SevenNet-l3i5 (machine-learned potential) run on AgC₂N₃ (silver(I) dicyanamide) (Pnma), ε_biax = -1.5% in the (001) plane (remark: doubtful: it relaxed to a cell whose proportions differ from the given one's by over 8%) finished: V/N = 17.8 A^3/atom [expt.: unstrained AgC2N3 (Pnma): volume 14.53 Å³/atom (diffraction)]